DFT results

According to DFT (LDA), a rhombohedral As2 Be1 Sn1(11-20) slab [R3m, #160] (d_slab = 3.9 Å) has an electron affinity of 4.65 eV. According to DFT-r2SCAN, orthorhombic Cs2 Mn3 S4 [Ibam, #72] (remark: not the ground state) has a largest spin moment on one atom of 4.389 μB. According to PBEsol+D3, the (11-20) surface of Cd2Zn2S3Te [P3m1] (4.0 Å film) has an electron affinity of 3.20 eV. At the revTPSS level, rock-salt ytterbium monosulfide [Fm-3m, #225] shows a volume of 22.2 Å³ per atom. As measured, it has a volume of 22.87 Å³/atom (diffraction). According to DFT-PBE, monoclinic Ge1 Si1 Ti1 [C2/c, #15] has a lattice constant a of 4.936 Å, a lattice constant b of 8.469 Å, a lattice constant c of 4.998 Å, a density of 5.424 g/cm³, a mean distance to the nearest neighbour of 2.590 Å and a β of the conventional cell of 119.4 °. At the DFT-PBE level, Si substituting for Ga in a sheet of GaSe (under +2% of biaxial strain in its plane, 1 in 18) (remark: doubtful: it includes the strain energy of another functional's geometry) shows a substitution energy of 1.72 eV. At the DFT-PBEsol level, a trigonal Co1 Mn1 Ni1(11-20) slab [P3m1, #156] (d_slab = 3.6 Å) (remark: doubtful) shows a net magnetic moment of 2.01 μB per atom. According to HSE06@PBE, a freestanding sheet of α-tin selenide (4 monolayers) has an electron affinity of 3.52 eV. As measured, SnSe (orthorhombic (GeS-type, Pnma)) has an electron affinity of 4.03 eV ((100) face, photoemission plus optical absorption). According to DFT-r2SCAN, a neutral Li-site vacancy (V(Li)) in griceite (lithium fluoride) (32-site supercell) has a net spin moment of the cell of 1 μB and a largest spin moment on one atom of 0.091 μB. According to optB88-vdW, a cubic Pt1 Si1 Ti1(110) slab [F-43m, #216] (d_slab = 4.2 Å) has a work function of 4.03 eV. According to DFT-PBEsol, a (101) slab of Ag1 Th2 (ca. 9 Å thick, outermost silver exchanged for mercury) has a mean distance to the nearest neighbour of 3.068 Å, a height between the outermost atoms of 7.421 Å and a distance from a replaced site to the nearest atom of the rest of the film of 3.150 Å. At the DFT-PBE level, a neutral Li self-interstitial (Li(i)) in rhombohedral lithium hexafluorophosphate [R-3, #148] (+3% biaxial epitaxial strain on (0001) (ordered-phase indexing), 32-atom simulation cell, elemental phases as reference) shows a formation energy of 0.12 eV. According to PBE+D3(BJ), orthorhombic antimony selenide [Pnma, #62] has a lattice constant a of 11.68 Å, a lattice constant b of 3.992 Å, a lattice constant c of 11.32 Å, a density of 6.043 g/cm³, a mean distance to the nearest neighbour of 2.691 Å and a mean spacing of the layers of 5.841 Å. Experiment gives Sb2Se3 (Pnma) a = 11.68 Å (300 K, on the paper's own axes) and a density of 5.848 g/cm³. According to vdW-DF-cx, a rhombohedral As1 Bi1 Ga2(11-20) slab [R3m, #160] (d_slab = 8.5 Å) has an ionization potential of 4.32 eV. At the DFT (LDA) level, S substituting for As (S(As)) in rhombohedral Al1 As1 Ga1 N1 [R3m, #160] (1 of 7 replaced) shows a substitution energy of -1.85 eV. According to DFT (LDA), the (11-20) surface of CdZnSeTe [R3m] (19.7 Å film) has an ionization potential of 5.61 eV.